Q: What does HSE06 give for Na2CuN (P-3m1)?
A: The calculated band gap is 1.04 eV.

Task: estimate the HSE06 result for KBaCuTeO6 (Imm2).
Answer: calculated band gap 1.72 eV

Task: estimate the HSE06 result for CaSnTeO6 (P312).
Answer: calculated band gap 4.62 eV

Q: What does r2SCAN give for GeSi4C5 (P21)?
A: The calculated band gap is 2.72 eV.

Task: estimate the DD-r²SCANH with spin-orbit coupling result for tetragonal niobyl phosphate.
Answer: calculated band gap 6.18 eV

Task: estimate the r²SCAN+rVV10 result for HgSn9Se18 (R3m).
Answer: calculated band gap 0.13 eV

Task: estimate the r2SCAN result for Y5GaSiS3 (Cm).
Answer: calculated band gap 0.00 eV

Task: estimate the HSE06 result for stannic oxide (SnO2) (Pbcn).
Answer: calculated band gap 3.11 eV
Measurements on SnO2 (phase not stated) find a band gap of 3.5 eV (approximate value, undoped n-type).

Task: estimate the r²SCANh result for Cu3AsS4 (Pmn21).
Answer: calculated band gap 0.97 eV
In the lab, it shows a band gap of 1.28 eV (powder, diffuse reflectance absorption edge).

Task: estimate the HSE06 result for Li2Cu2Mg2PH4Br9 (P1).
Answer: calculated band gap 3.81 eV

Task: estimate the r2SCAN result for cadmium niobate (Cd2Nb2O7) (I41md).
Answer: calculated band gap 2.61 eV

Task: estimate the r2SCAN result for Zn3BN3 (R3c).
Answer: calculated band gap 1.47 eV